First-principles data

Formula & Space group & Case & Method & Volume [Å³ per atom] & lab value \\
\hline
B2 ZrRu & - & - & r2SCAN & 17.3 & volume 17.21 Å³/atom (diffraction) \\
NaAlSi & P4/nmm, #129 & biaxial ε$_∥$ = -1%, (001) plane & PBEsol & 20.2 & unstrained NaAlSi (P4/nmm): volume 21.03 Å³/atom (diffraction) \\
hexagonal close-packed Na & - & - & r2SCAN & 37.8 & volume 37.81 Å³/atom (5 K, diffraction) \\
PbTiO$_3$ & P4mm, #99 & biaxial ε$_∥$ = +1%, (001) plane & optB88-vdW & 12.9 & unstrained PbTiO3 (P4mm): volume 12.68 Å³/atom (298 K, diffraction) \\
defect chalcopyrite CdGa$_2$Se$_4$ & I$\bar{4}$, #82 & - & LDA & 24.4 & volume 25.28 Å³/atom (diffraction) \\
CdCl2-type CdBr$_2$ & R$\bar{3}$m, #166 & - & PBE+D3(BJ) & 29.0 & - \\
potarite (PdHg) & - & - & SevenNet-0 (machine-learned potential) & 18.3 & volume 16.95 Å³/atom (diffraction) \\
NaCl-type NaBr & - & external pressure of 4 GPa & PBEsol & 22.7 & NaBr (Fm-3m) at ambient pressure: volume 26.64 Å³/atom (diffraction) \\